Calculated properties

Formula; Symmetry; Case; Functional; Remark; Result; observed
rhombohedral Pb2TeS; R-3m, no. 166; (0001) biaxial strain, ε = +3%; PBE0; -; computed energy gap 1.48 eV; -
tetragonal La2Co2O3Se2; I4/mmm, no. 139; ISPIN = 1; r2SCAN; doubtful; density of states N(E) averaged over approximately EF ± 0.2 eV 0.296 states/eV per atom; -
rhombohedral LiAlC2O6; R-3, no. 148; -; MACE-MPA-0 (machine-learned potential); -; atomic volume 9.0 Å^3/atom; -
tetragonal Nb4CoP; P4/mcc, no. 124; -; MS2; -; density of states N(E) averaged over approximately EF ± 0.4 eV 0.845 states/eV per atom; -
monoclinic Ti2V2Si3Ni; Pm, no. 6; -; PET-OMat-S (machine-learned potential); without LO-TO splitting; highest Γ-point phonon frequency 441 1/cm; -
monoclinic Si3C; P21/m, no. 11; cell parameters taken from Ge3C; PBE; -; computed energy gap 0.00 eV; -
cubic chromium(III) nitride; -; -; LDA; not the ground state; "density 6.888 g/cm^3; average distance from each atom to its closest neighbor 1.996 angstrom; lattice constant a 3.993 angstrom; ⟨d⟩ from the Cr site to its 6 NNs 1.996 angstrom"; density = 6.1 g/cm³ (B1, X-ray density), a = 4.149 Å (face centred cubic)
ScCd3; Fm-3m; at 3 GPa; SevenNet-l3i5 (machine-learned potential); -; atomic volume 20.4 Å^3/atom; ScCd3 (P63/mmc) at ambient pressure: volume = 21.05 Å³/atom (diffraction)